Compound, Symmetry, Case, Theory, Remark, Result, expt.
Mg8Rh2Au, P-1, "neutral N_i, 33-atom host supercell", r2SCAN, -, largest shift of a host atom 0.318 Å, -
BaAgVTe3(010) slab, P21/m, 8.5 Å thick film, MS1, -, net moment 0.3 μB/atom, -
CsSnSe3(100) slab, P-1, 11.8 Å thick film, PBEsol, -, electron affinity 3.9 eV, -
Ba4Cd4P4BrCl3, R3m, -, r²SCAN+D3(BJ), doubtful, hole mass (harmonic mean over directions) 0.385 m_e, -
Zr8C3N5, Cm, "neutral Va_Zr (site 3 of 8), 48-atom host supercell", PBEsol, -, density of states within about 0.4 eV of the Fermi level 0.222 states/eV per atom, -
MgBe2P2(11-20) slab, P-3m1, 12.7 Å thick film, HSE06, -, surface energy 0.9 J/m2, -
Sc3N2, R-3m, -, r2SCAN, -, lattice constant a 3.216 Å; lattice constant c 24.02 Å, -
Sr3As2, Immm, -, LDA, -, bulk modulus 32 GPa, -
Pd6Bi5AsSb2, P1, far pair, PBEsol, -, shortest distance between the two As atoms 4.898 Å, -
Sc3O, P63/mcm, "neutral Sc interstitial, 24-atom cell", mBEEF, -, density of states within about 0.4 eV of the Fermi level 0.851 states/eV per atom, -
2H-WTe2, P63/mmc, "Ge substituting for Te, 1 in 16", PBEsol, doubtful: it includes the strain energy of another functional's geometry, substitution energy 1.7 eV, -
SnPb7S2Se4Te2, I4/mmm, -, HISS+SOC, doubtful: the gap is so narrow that the bands may be crossed or inverted, computed band gap 0.1 eV, -
Ga2Al4AsSb5, Pmm2, -, r2SCAN, -, lattice constant a 4.304 Å; lattice constant b 12.93 Å; lattice constant c 6.064 Å, -
Fe3Si, Fm-3m, -, PBEsol, -, net moment 1.2 μB/atom, "saturation moment per atom 1.15 μB (D0_3, polycrystal, 300 K, MPMS magnetometry)"
Na4TlI5, Immm, "Cd_Na (site 1 of 2), 1 in every 12 substituted", r2SCAN, -, computed widest gap near the Fermi level 1.550 eV; computed gap between filled and empty levels 0.549 eV, -
NiBiTe, Pmn21, "Al substituting for Ni, 1 in 8", PBEsol, -, density of states within about 0.4 eV of the Fermi level 0.479 states/eV per atom, -
Sc2SbAsO6, Pm, -, HSE06, -, mean electron mass 0.75 m_e, -
ScHfRuCo(110) slab, F-43m, 8.9 Å thick film, HSE06, -, work function 4.2 eV, -
Y2C3N6, C2/m, "Ge substituting for C (site 1 of 2), 1 in 9", SevenNet-l3i5 (machine-learned potential), -, substitution energy 3.0 eV, -
YTaO4, I41/amd, -, HSE06, -, volume 15 Å³/atom, YTaO4 (P2/c): volume 12.25 Å³/atom (diffraction)
Cd4Zn4S5Te3, P3m1, "Br_S (site 5 of 5), 1 in every 15 substituted", PBEsol, -, substitution energy 0.7 eV, -
CeIrIn5, P4/mmm, "Sn_In (12-fold site), 1 in every 20 substituted", PBEsol, -, substitution energy -0.2 eV, -
In3GaSb4, C2, -, WC, -, density of states within about 0.4 eV of the Fermi level 0.440 states/eV per atom, -
cubic Mg3N2, -, "W_Mg, 1 in every 24 substituted", r²SCAN+D3(BJ), -, substitution energy 4.8 eV, -
In4GeS3, Pmmn, "(001) surface, 8.5 Å film", HSE06, doubtful, work function 4.4 eV, -
B2 PdAl, Pm-3m, "Cd_Al, 1 in every 16 substituted", optB88-vdW, doubtful: it includes the strain energy of another functional's geometry, substitution energy 0.9 eV, -
V2Ru(0001) slab, P-3m1, 13.3 Å thick film, r²SCAN+D3(BJ), -, density of states within about 0.2 eV of the Fermi level 0.838 states/eV per atom, -
MnPdP, P4/nmm, "neutral Va_P, 24-atom host supercell", PBEsol+DMFT, -, largest lasting moment of a d shell in the paramagnet 2.831 μB; largest instantaneous moment of a d shell 3.151 μB, -
ZrNbRuC, P-6m2, "Ti substituting for Nb, 1 in 8", HSE06, -, substitution energy -0.5 eV, -
Li9Si2Ge, Immm, -, MACE-MPA-0 (machine-learned potential), -, transverse speed of sound in a polycrystal 3.277 km/s; elastic Debye temperature 438.9 K, -
Cs2AuCdO, P21/m, "(010) surface, 7.3 Å film", PBEsol, -, surface energy 0.3 J/m2, -
ZrAuIn, P63/mmc, -, SevenNet-0 (machine-learned potential), -, lowest optical phonon at the zone centre (negative if imaginary) 26.32 cm⁻¹, -